r²SCAN+rVV10 predicts that Hg1 Sb2 (P-3m1) has an elongation of the equilibrium shape of 1, a flatness of the equilibrium shape of 1.07, a share of the equilibrium shape on its main form of face of 37 %, a mean surface energy of the equilibrium shape of 0.449 J/m², a formation energy of a 5 nm particle of 0.142 eV per atom and a sphericity of the equilibrium shape of 0.96.
DFT-r2SCAN predicts that Cd2TeSe (P-4m2) has a formation energy of -0.65 eV/atom.
DFT-r2SCAN predicts that a Vac_Al⁰ center in Al2 Pt1 Sc1 (Cmcm) has a change of the net moment by a vacancy of 0.00 μB.
DFT-r2SCAN predicts that ThCr2Si2-type SrPd2Sb2(116) has a surface energy of 0.63 J/m2.
DFT-r2SCAN predicts that Rh2 Si1 Sr2(110) (C2/c) has a surface energy of 0.84 J/m2.
DFT-r2SCAN gives Rh2 Sn1 Tb1 (I4/mmm) a volume of 18.1 Å³/atom.
DFT-r2SCAN predicts that GdPb (P4/mmm) has a formation energy of -0.64 eV/atom.
PBE0 predicts that spinel cobalt rhodium oxide has a largest atomic moment of 2.52 μB, a magnetisation of 0.00 T and a lead of parallel spins over the best other order of -4 meV per magnetic atom. In experiments on it, the ordered moment is 3.11 μB (for Co, at 4 K, by neutron diffraction, on a powder).
DFT-r2SCAN gives Nb4WSi3 (I4/mcm) a formation energy of -0.64 eV/atom.
r²SCAN+rVV10 predicts that BaCaTe4 (P4/nbm) has a volume of 34.6 Å³/atom.
r²SCAN+rVV10 predicts that a (10-11) slab of hafnium monophosphide (HfP) (P-6m2) has a surface energy of 1.83 J/m2.
DFT-r2SCAN predicts that Fe1 Pd2 Pt2 (C2/m) has a shear modulus of 67 GPa and a Young's modulus of 182 GPa.
DFT-r2SCAN predicts that Mg3 Rh1 Sn1 (Cmcm) has a volume of 19.5 Å³/atom.
BEEF-vdW, on RPBE's structures predicts that Ag3 Ca5(001) (I4/mcm) has an adsorption energy of O by BEEF-vdW of -2.90 eV.
DFT-HSE06 predicts that Y4C7 (P21/c) has a calculated least direct gap of 0.67 eV.
DFT-HSE06 predicts that Be2 Mg1 S3 (Cc) (carriers: electrons) has a least vertical distance from the electrons' band to the next, near its edge, in HSE06, up to 5 eV of 1.94 eV.